DFT results

Crystal  Symmetry  System  Theory  Remark  Result  observed
Bi3 Cs1 Mg1 Zn3  Pmm2  -  MACE-MPA-0 (machine-learned potential)  -  frequency of the lowest Γ-point optical mode (negative values denote imaginary frequencies) -27.80 cm^-1  -
indium monoselenide  C2/m  -  DD-r²SCANH+SOC  -  calculated VBM–CBM gap 1.67 eV  InSe (R3m): band gap 1.26 eV (300 K, Photoluminescence)
MoSi2-type Au$_2$Al  I4/mmm  +1% equibiaxial strain in (110)  hybrid DFT (HSE06)  -  calculated VBM–CBM gap 0.00 eV  unstrained Au2Al (phase not stated): band gap 0 eV (metallic, no gap)
C1 In2  P6$_3$/mmc  -  TM  -  formation energy from the elements 0.73 eV per atom  -
V2NbNi  P4/mmm  -  DFT (PBEsol)  -  calculated VBM–CBM gap 0.00 eV  -
Hg1 Ni1 Rh1 Sc1  F$\bar{4}$3m  -  RPA@r²SCAN  -  formation energy from the elements -0.43 eV per atom  -
Al1 Cl2 Cr1 O2  Pmm2  -  HSE06+D3  -  max. atomic spin moment m$_s$ 2.892 μ_B  -
Ni3Sb  Pm-3m  -  DFT (r2SCAN)  -  intrinsic resistivity at 300 K 29.5 μΩ cm  -
N1 Ti3  Cmmm  keeping the Ti$_3$O lattice  optPBE-vdW  -  DOS near E$_F$ (about ±0.2 eV) 0.685 states/eV per atom; mean Fermi velocity ⟨v$_F$⟩ 2.700 10⁵ m/s  -
Sc3Mn2Pd  P4/mmm  -  DFT (r2SCAN)  without LO-TO splitting  highest-frequency Γ mode without LO–TO splitting 232 cm^-1  -
L12 NiPt3  Pm-3m  -  PBEsol+DMFT  -  maximum PM-phase persistent d-shell moment 0.500 μ_B; largest instantaneous d-shell magnetic moment 1.075 μ_B; quasiparticle mass enhancement 1.767  -
Cu2 S2 Si1 Te2 Zn1  C2  -  DFT (PBEsol)  -  compression modulus 72 GPa  -
Ga2 In1 P3  Cmc2$_1$  -1.2% equibiaxial strain in (100)  mBJ  -  calculated VBM–CBM gap 2.05 eV  -
wurtzite CdSe  P63mc  -  mTASK  -  calculated VBM–CBM gap 2.26 eV  band gap 1.74 eV (α, 298 K)
Mg1 Na1 O2 Rb1  C2/c  -  r²SCAN+D3(BJ)  -  calculated VBM–CBM gap 3.44 eV  -
CaTaVO6  Cm  -  PBEsol+U  doubtful: it includes the strain energy of another functional's geometry  energy relative to the composition-weighted average of CaV$_2$O$_6$ and CaTa$_2$O$_6$ in their C2/m forms 1.756 meV/atom  -
Ca2 Cu1 Ga1 Rh1  Imm2  P = 0.5 GPa  DFT (r2SCAN)  -  calculated VBM–CBM gap 0.00 eV  -
Pt1 Rh2 V1  P4/mmm  -  DFT (PBEsol)  -  resistivity–mean free path product in the basal plane 8.282 10⁻¹⁶ Ω m²; (ρλ)_c 9.057 10⁻¹⁶ Ω m²; Voigt-Reuss-Hill Poisson ratio ν$_{VRH}$ 0.261; longitudinal wave speed c$_L$ in a polycrystal 6.062 km/s; S-wave velocity of the polycrystalline material 3.450 km/s; θ$_D$^el 478.3 K  -
Ca1 Cu2 Se4 Si1  I$\bar{4}$2m  keeping the CaCu$_2$SiS$_4$ lattice  PBEsol+U+D4  -  frequency of the lowest Γ-point optical mode (negative values denote imaginary frequencies) -67.10 cm^-1  -
RbCuS  I4/mmm  -  DFT (PBEsol)  -  atomic volume 31.9 Å³ per atom  -
Ge1 Si1 Ta1  P4/mmm  -  DFT (r2SCAN)  -  (ρλ)_c 18.30 10⁻¹⁶ Ω m²  -
Pt1 S2 Se2 Sn1  C2/m  +1.6% axial strain along [001] at fixed cross-section  PBE0  -  calculated minimum direct energy gap 2.273 eV  -
Cd1 Hg1 Se4 Zn2  Cm  +2% [100] uniaxial strain  DFT (r2SCAN)  -  strain energy per atom 1.827 meV/atom; longitudinal stress in uniaxial tension (+) or compression (−) 1.140 GPa  -
ordered ZnSe$_{0.8}$Te$_{0.2}$  R3m  -  DFT-LDA  -  effective mass of electrons 0.08 m0  -